Computed values

zirconium sulfide ZrS2 in P2_1/m, no. 11, (100) face, 4.8 Å film by PBEsol => ionization potential 5.88 eV [experiment: ZrS2 (P-3m1): ionisation energy = 6.9 eV (single crystal, (001) face, photoemission threshold)]
ScRhPtSn intermetallic in I-4m2, no. 119, (100) face, 8.4 Å film by HSE06 (remark: doubtful: it includes the strain energy of another functional's geometry) => surface energy 1.54 J/m²
Ag2TeS3 in Cc, (010) surface, 17.0 Å film by HSE06 => ionization potential 5.74 eV
La2Cu3Al intermetallic in P6_3/mmc, no. 194, neutral Cu vacancy, 36-atom cell, from the pure elements by PBEsol => defect formation energy 1.08 eV
Cu2ZnGeS2Te2 in Fmm2, no. 42 by r²SCAN+SOC => density of states within about 0.4 eV of the Fermi level 0.113 states/eV per atom
TaW5 in C2/m, (100) surface, 9.5 Å film by BEEF-vdW => density of states within about 0.2 eV of the Fermi level 0.823 states/eV per atom
barium nickel fluoride BaNiF6, thin (11-20)-oriented layer, about 11 Å thick, with Br for the outermost F by HSE06 (remark: doubtful: the run may have ended in a false, metastable or unconverged electronic or spin state) => net moment 0.21 μB per atom
hafnium chromium phosphide HfCrP, thin (001)-oriented layer, about 8 Å thick, with Nb for the outermost Hf by mBEEF (remark: doubtful) => net moment 0.07 μB per atom
Cu7Al3 intermetallic in C2/m, no. 12, (110) face, 3.6 Å film by PBEsol => density of states within about 0.2 eV of the Fermi level 0.473 states/eV per atom
barium tantalum oxide Ba2TaO4 in I4/mmm, no. 139, (001) face, 19.9 Å film by MGGAC => work function 2.79 eV
Pd6Au5Al in Immm by HISS => calculated band gap 0.00 eV
MgY4Rh5 in P4/mmm, neutral Rh vacancy (site 1 of 3), 40-atom cell, from the pure elements by LDA (remark: doubtful: it includes the strain energy of another functional's geometry) => defect formation energy 1.82 eV
barium palladium oxide BaPdO3 in C2/m, no. 12, (010) face, 11.3 Å film by r²SCAN+D3(BJ) => ionization potential 5.05 eV
vanadium tungsten aluminum carbide V3WAl2C2 in P3m1, no. 156 by HSE06 => density of states within about 0.4 eV of the Fermi level 0.428 states/eV per atom
(010)-oriented orthorhombic IrSi surface, 9.7 Å film by LDA => work function 4.91 eV [experiment: IrSi (Pnma): work function = 5.08 eV (photoemission in UHV)]
RhSn2 intermetallic in Fm-3m, no. 225, substitutional Bi on the Sn site, 1 in 16 by HSE06 => density of states within about 0.4 eV of the Fermi level 0.293 states/eV per atom
Al2TeSe4 in I4/m, no. 87 by PBEsol => energy of formation -0.60 eV per atom
NaMg2AlSe4 in I-42m by SOGGA (remark: doubtful: it includes the strain energy of another functional's geometry) => energy of formation -1.02 eV per atom
technetium bromide TcBr3 in Pmmn, no. 59, neutral Br vacancy (site 1 of 4), 32-atom cell, Br-rich by HSE06 (remark: doubtful: it includes the strain energy of another functional's geometry) => defect formation energy 2.40 eV
Hf6AgSb2 in P-62m, (10-10) surface, 20.0 Å film by HSE12s (remark: doubtful: it includes the strain energy of another functional's geometry) => surface energy 1.79 J/m²
zinc vanadium oxide ZnV2O4 in I4_1/amd, no. 141, substitutional Cd on the Zn site, 1 in 4 by SOGGA (remark: not the ground state; doubtful: it includes the strain energy of another functional's geometry) => substitution energy 1.18 eV
CrSi in P4/nmm, (001) surface, 10.3 Å film by r2SCAN => work function 3.87 eV [experiment: CrSi (P213): work function = 3.47 eV (298 K)]
lithium copper chloride Li4CuCl5 in R3m, no. 160, substitutional Mg on the Li site (site 3 of 4), 1 in 16 by HSE06 (remark: doubtful) => net spin moment of the cell 0.500 μB, largest spin moment on one atom 0.050 μB
ZrFe2Sn intermetallic in Fm-3m, no. 225 by r2SCAN (remark: doubtful: two programs disagree under PBEsol) => reflectance at 589 nm 60.76 %, extinction coefficient at 589 nm 3.965
scandium cobalt silicide Sc2CoSi2 in C2/m, no. 12, neutral Sc vacancy (10-fold site), 30-atom cell by PBEsol => density of states within about 0.4 eV of the Fermi level 0.683 states/eV per atom
lanthanum yttrium bismuth telluride LaYBiTe in R3m, no. 160 by PET-MAD-S 1.6 (machine-learned potential) => volume 32.9 Å³ per atom
Ge2BiSb3Te8 in Cm by r²SCAN+rVV10 => lattice constant a 7.382 Å, lattice constant b 4.262 Å, lattice constant c 28.15 Å
Zr4V2C3N3 in P3m1, no. 156, neutral N vacancy (next to 6 V), 36-atom cell, from the pure elements by PET-OMat-S (machine-learned potential) => defect formation energy 0.81 eV
Mg2VO4 in Fd-3m, Au substituting for V, 1 in 4 by vdW-DF-C09 (remark: doubtful) => spin polarisation near the Fermi level 41.90 %, net spin moment of the cell 0.743 μB
Hg3STe2 in Cm, no. 8 by HSE06 => volume 32.1 Å³ per atom
SrMg3Cu intermetallic in P2_1/m, no. 11 by PBEsol => density of states within about 0.2 eV of the Fermi level 0.544 states/eV per atom
D024 TiPt3, substitutional Lu on the Ti site (site 2 of 2), 1 in 8 by HSE06 => substitution energy -0.71 eV